Simulation summary

Experiment gives Al2ZnSe4 (I-4) a band gap of 3.52 eV (13 K, optical energy gap). evGW0@PBEsol predicts that tetragonal Al2ZnSe4 (space group I-42m, tetragonal) has a calculated smallest direct gap of 3.507 eV.
Experimentally, Ti2Sr3O7 (I4/mmm) has a volume of 12.92 Å³/atom (diffraction). DFT (r2SCAN) predicts that Ruddlesden–Popper Ti2Sr3O7 (space group I4/mmm, tetragonal) has a volume of 13.0 Å³ per atom.
r²SCAN+D3(BJ) predicts that trigonal BiCdRbF6 (space group P312, trigonal) has a mean electronic relative permittivity of 2.205, a long-wavelength refractive index (mean over directions) of 1.485 and a birefringence (extraordinary less ordinary index) of -0.107.
DFT (PBEsol) predicts that rhombohedral LaGaO3 (space group R-3c) (-3% uniaxial strain along [0001]) has an energy relative to the unstrained cell of 9.220 meV/atom and a uniaxial stress, positive in tension of -8.288 GPa.